{"formula": "trigonal SnSiO4", "sg": "P321", "xc": "DFT (r2SCAN)", "effective mass of electrons [m0]": 0.53}
{"formula": "hcp Ag", "sg": "P63/mmc", "case": "+0.75% biaxial strain in the (11-20) plane", "xc": "DFT (r2SCAN)", "remark": "doubtful: the k-mesh, or the interpolation on it, may be too coarse", "E_strained − E_unstrained [meV per atom]": 1.034, "average of the two in-plane principal stresses (tension taken as positive) [GPa]": 1.217}
{"formula": "cubic potassium chromium manganese oxide (KCr4Mn3O12)", "sg": "Im-3", "xc": "PBE+U", "enthalpy of formation [eV per atom]": -2.1}
{"formula": "ZrMoMnOs", "sg": "I-4m2", "xc": "DFT-PBE", "a-axis lattice constant [Å]": 4.474, "cell length c [Å]": 6.282, "density ρ [g cm⁻³]": 11.42, "average nearest-neighbor distance ⟨dNN⟩ [Å]": 2.733}
{"formula": "Sn2S3Se", "case": "2D form, +1% equibiaxial in-plane strain", "xc": "HSE06@PBE", "calculated VBM–CBM gap [eV]": 1.9}
{"formula": "tetragonal cadmium tin oxide (CdSnO2)", "sg": "P4mm", "xc": "rev-vdW-DF2", "calculated lowest direct bandgap [eV]": 1.133}
{"formula": "cubic strontium tin zirconium oxide (Sr2SnZrO6)", "sg": "Fm-3m", "xc": "SCAN", "enthalpy of formation [eV per atom]": -3.1}
{"formula": "wurtzite GaP", "sg": "P63mc", "xc": "DFT-PBEsol", "effective mass of electrons [m0]": 0.17, "expt.": "GaP (zincblende, F-43m): electron mass 0.35 m_e (X minimum)"}
{"formula": "rhombohedral nickel hafnium titanium oxide (Ni2HfTiO6)", "sg": "R3", "xc": "PBEsol+U", "net magnetization [μB per atom]": 0.4}
{"formula": "rhombohedral Na2HCl", "sg": "R-3m", "case": "under biaxial strain of +2% in the (0001) plane", "xc": "DFT-PBEsol", "a-axis lattice constant [Å]": 3.796, "cell length c [Å]": 18.08, "density ρ [g cm⁻³]": 1.820, "average nearest-neighbor distance ⟨dNN⟩ [Å]": 2.616, "minimum distance from H to its nearest neighbors [Å]": 2.570, "maximum first-shell H–neighbour separation r_max [Å]": 2.570}
{"formula": "orthorhombic cadmium manganese oxide (Cd2MnO4)", "sg": "Fmmm", "xc": "DFT-PBEsol", "a-axis lattice constant [Å]": 5.141, "unit cell dimension b [Å]": 5.143, "cell length c [Å]": 11.90, "density ρ [g cm⁻³]": 7.254, "average nearest-neighbor distance ⟨dNN⟩ [Å]": 1.966}
{"formula": "orthorhombic iron nickel boride (FeNiB2)", "sg": "Pmc21", "case": "uniaxial [010] strain of -0.8%", "xc": "DFT-PBEsol", "a-axis lattice constant [Å]": 3.047, "unit cell dimension b [Å]": 3.870, "cell length c [Å]": 5.193, "density ρ [g cm⁻³]": 7.384, "average nearest-neighbor distance ⟨dNN⟩ [Å]": 1.945, "minimum distance from B to its nearest neighbors [Å]": 1.835}
{"formula": "double perovskite Ba2ZnMoO6", "case": "under an applied pressure of 4.5 GPa", "xc": "PET-OMat-S (machine-learned potential)", "mean atomic volume [Å3/atom]": 13}
{"formula": "rhombohedral Be2Zn3S3Se2", "sg": "R3m", "case": "under biaxial strain of -0.75% in the (0001) plane", "xc": "DFT-PBEsol", "out-of-plane strain ε⊥ for the (0001) orientation [%]": 0.397}
{"formula": "tetragonal tantalum vanadium phosphide (TaVP2)", "sg": "P4/mmm", "xc": "DFT-PBEsol", "remark": "not the ground state", "enthalpy of formation [eV per atom]": -0.5}
{"formula": "trigonal zirconium molybdenum nitride (ZrMoN2)", "sg": "P3m1", "xc": "PET-OMat-S (machine-learned potential)", "shear modulus (VRH average) [GPa]": 132.4, "VRH Young's modulus [GPa]": 339.0, "elastic stiffness constant C11 [GPa]": 376.2, "elastic stiffness constant C12 [GPa]": 123.3, "elastic stiffness constant C13 [GPa]": 221.6, "elastic stiffness constant C33 [GPa]": 518.9}
{"formula": "VNbO4", "sg": "P-4m2", "case": "at 4 GPa", "xc": "DFT (r2SCAN)", "mean density of states in a window of roughly ±0.2 eV centred on EF [states/eV per atom]": 0.081, "spin polarization P close to the Fermi level [%]": 72.21, "maximum site-projected spin moment [μB]": 1.825}
{"formula": "orthorhombic thallium yttrium copper sulfide (TlY2CuS4)", "sg": "Cmcm", "xc": "r²SCAN+rVV10", "effective mass of electrons [m0]": 0.61}
{"formula": "monoclinic Ag2PdP2O7", "sg": "C2/c", "xc": "DFT-PBE", "a-axis lattice constant [Å]": 16.49, "unit cell dimension b [Å]": 5.680, "cell length c [Å]": 8.622, "density ρ [g cm⁻³]": 4.755, "average nearest-neighbor distance ⟨dNN⟩ [Å]": 1.715, "β (conventional cell) [deg]": 120.9, "expt.": "a = 15.739, b = 5.718, c = 8.187 Å (single crystal, 293 K, single-crystal X-ray diffraction, on the paper's own axes)"}
{"formula": "tetragonal calcium tantalum oxide (CaTa2O6)", "sg": "P42/mnm", "case": "+2.4% equibiaxial strain in (100), other strain components zero", "xc": "PBE0@PBE", "calculated lowest direct bandgap [eV]": 4.887}
{"formula": "hexagonal tantalum molybdenum selenide (TaMoSe4)", "sg": "P-6m2", "case": "+2.4% equibiaxial strain in (0001), other strain components zero", "xc": "rev-vdW-DF2", "mean density of states in a window of roughly ±0.2 eV centred on EF [states/eV per atom]": 0.447, "E_strained − E_unstrained [meV per atom]": 14.89, "average of the two in-plane principal stresses (tension taken as positive) [GPa]": 4.601}
{"formula": "monoclinic Na2H2OS", "sg": "Pm", "xc": "DFT-PBE", "mean atomic volume [Å3/atom]": 15}
{"formula": "HfVN2", "sg": "Pmmn", "xc": "DFT (r2SCAN)", "mean density of states in a window of roughly ±0.2 eV centred on EF [states/eV per atom]": 0.437, "shear modulus (VRH average) [GPa]": 157.5, "VRH Young's modulus [GPa]": 400.4, "polycrystalline Poisson's ratio ν (Hill average)": 0.271, "vL (polycrystal) [km/s]": 6.878, "shear sound speed (polycrystalline) [km/s]": 3.853}
{"formula": "GeSc2Se2Te2", "sg": "Imm2", "xc": "DFT-PBE", "calculated lowest direct bandgap [eV]": 0.301}
{"formula": "monoclinic C2Ge5Si5", "sg": "Pm", "xc": "r²SCAN+rVV10", "remark": "doubtful: it includes the strain energy of another functional's geometry", "enthalpy of formation [eV per atom]": 0.4}
{"formula": "orthorhombic silver indium gallium selenide (Ag2InGaSe4)", "sg": "Ama2", "xc": "MACE-MPA-0 (machine-learned potential)", "mean atomic volume [Å3/atom]": 28}
{"formula": "GaAlB2N4", "sg": "Cm", "case": "-3% biaxial strain in the (100) plane", "xc": "DFT (r2SCAN)", "hole eff. mass (directional harmonic avg.) [m0]": 0.736, "E_strained − E_unstrained [meV per atom]": 30.79, "average of the two in-plane principal stresses (tension taken as positive) [GPa]": -20.30}
{"formula": "1T-FeCl2", "sg": "P-3m1", "xc": "PW91", "mean density of states in a window of roughly ±0.2 eV centred on EF [states/eV per atom]": 0.775, "mean Fermi velocity ⟨vF⟩ [10⁵ m/s]": 1.555, "spin polarization P close to the Fermi level [%]": -100, "maximum site-projected spin moment [μB]": 3.581, "expt.": "FeCl2 (hexagonal, R-3m): ordered moment 4.4 μB (for Fe, neutron diffraction)"}
{"formula": "monoclinic Mn-Co-Ni compound Mn2CoNi", "sg": "P2/m", "xc": "SevenNet-l3i5 (machine-learned potential)", "mean atomic volume [Å3/atom]": 11}
{"formula": "monoclinic SnGeSi2O8", "sg": "C2", "case": "under biaxial strain of +2% in the (010) plane", "xc": "MACE-MPA-0 (machine-learned potential)", "E_strained − E_unstrained [meV per atom]": 1.965, "average of the two in-plane principal stresses (tension taken as positive) [GPa]": 0.943}
{"formula": "trigonal GaBPSb", "sg": "P3m1", "xc": "PBEsol+D3(BJ)", "remark": "without LO-TO splitting", "maximum zone-center phonon frequency (no LO-TO splitting) [cm^-1]": 685}
{"formula": "In2GaAlAs3P", "sg": "Cm", "xc": "PBE0@PBE", "calculated VBM–CBM gap [eV]": 1.9}